Task: estimate the HSE06 result for Pb9TiO11 (P4).
Answer: calculated E$_{gap}$ 2.4 eV

Task: estimate the HSE06 result for Sr$_3$Ca$_3$SnS$_8$ (R$\bar{3}$m).
Answer: calculated E$_{gap}$ 2.1 eV

Q: What does HSE06 give for PuRhH$_5$ (Immm)?
A: The calculated E$_{gap}$ is 0.0 eV.

Q: What does HSE06 give for Al$_3$Cm$_3$Si$_3$O$_{12}$N$_2$ (C2)?
A: The calculated E$_{gap}$ is 5.0 eV.

Task: estimate the HSE06 result for Al$_4$Sb$_3$As (P$\bar{4}$3m).
Answer: calculated E$_{gap}$ 1.4 eV

Q: What does r2SCAN give for Mg3PdAl3Sn2 (P-62m)?
A: The calculated E$_{gap}$ is 0.0 eV.

Q: What does GW (G0W0 from r2SCAN) give for Ba$_2$MgB$_6$O$_{12}$ (R$\bar{3}$)?
A: The calculated E$_{gap}$ is 8.6 eV.
When it is measured, the optical gap is 6.97 eV (single crystal, UV transmission cut-off).

Task: estimate the r2SCAN+rVV10 result for Cs$_3$Ta$_2$S$_{11}$ (P2$_1$/c).
Answer: calculated E$_{gap}$ 1.9 eV

Task: estimate the HSE06 result for Sr5Fe4WO15 (C2/m).
Answer: calculated E$_{gap}$ 0.6 eV

Task: estimate the HSE06 result for NaCrCl$_4$ (C2/c).
Answer: calculated E$_{gap}$ 3.7 eV

Task: estimate the HSE06 result for KMnAlH$_6$ (P$\bar{6}$m2).
Answer: calculated E$_{gap}$ 2.3 eV

Task: estimate the HSE06 result for Na$_3$PuTi$_2$S$_6$ (C2/m).
Answer: calculated E$_{gap}$ 1.0 eV

Q: What does HSE06 give for Sr₂Pb₂SmCu₃O₈ (P4/mmm) (remark: 4f levels left out)?
A: The calculated E$_{gap}$ is 2.2 eV.

Q: What does HSE06 give for CaCr(PO$_4$)$_2$ (C2/m)?
A: The calculated E$_{gap}$ is 1.7 eV.

Task: estimate the HSE06 result for Rb$_2$(C$_6$HO$_4$Cl$_2$)$_2$(C$_6$H$_2$O$_4$Cl$_2$)·6H$_2$O (P$\bar{1}$).
Answer: calculated E$_{gap}$ 2.0 eV

Task: estimate the HSE06 result for Ge$_2$SeS (R3m).
Answer: calculated E$_{gap}$ 0.7 eV
In experiments on Ge2SeS (alloy, Pnma), the band gap is 1.28 eV (optical absorption).

Q: What does HSE06 give for CsRbGeOSe$_2$ (P$\bar{1}$)?
A: The calculated E$_{gap}$ is 3.3 eV.

Q: What does r2SCAN+U give for Ba$_2$LaWO$_6$ (P2$_1$/c)?
A: The calculated E$_{gap}$ is 1.1 eV.

Task: estimate the r2SCAN result for Ni$_5$RhZn$_4$ (P4/mmm).
Answer: calculated E$_{gap}$ 0.0 eV

Task: estimate the HSE06 result for CsLiCeBr5 (C2/c).
Answer: calculated E$_{gap}$ 4.8 eV

Q: What does HSE06 give for MnPF (P$\bar{1}$)?
A: The calculated E$_{gap}$ is 0.5 eV.

Q: What does HSE06 give for K$_5$NaP$_2$ (P6$_3$/mmc)?
A: The calculated E$_{gap}$ is 0.7 eV.

Q: What does HSE06 give for C$_{15}$H$_{20}$Cl$_2$NRh (P2$_1$/m)?
A: The calculated E$_{gap}$ is 3.8 eV.

Task: estimate the HSE06 result for BaMnCl$_5$ (Cc).
Answer: calculated E$_{gap}$ 2.4 eV

Q: What does HSE06 give for Rb$_3$KAg$_2$P$_2$ (Pm)?
A: The calculated E$_{gap}$ is 1.8 eV.

Task: estimate the HSE06 result for Na$_2$CaP$_2$S$_6$·8H$_2$O (C2/c).
Answer: calculated E$_{gap}$ 4.5 eV

Task: estimate the r2SCAN result for Ni15IrZn4 (P4/mmm).
Answer: calculated E$_{gap}$ 0.0 eV

Task: estimate the r2SCAN result for Ba$_3$Ag$_4$Al$_2$ (C2/m).
Answer: calculated E$_{gap}$ 0.0 eV

Task: estimate the HSE06 result for Ti(AsO$_4$)F (C2/c).
Answer: calculated E$_{gap}$ 4.6 eV

Task: estimate the HSE06 result for C$_{14}$H$_{16}$BrNO$_4$ (P2$_1$).
Answer: calculated E$_{gap}$ 3.4 eV

Q: What does HSE06 give for KCuRhBr$_6$ (C2)?
A: The calculated E$_{gap}$ is 1.8 eV.

Task: estimate the r2SCAN result for Mg$_4$Ir$_2$SnGe (P$\bar{6}$m2).
Answer: calculated E$_{gap}$ 0.0 eV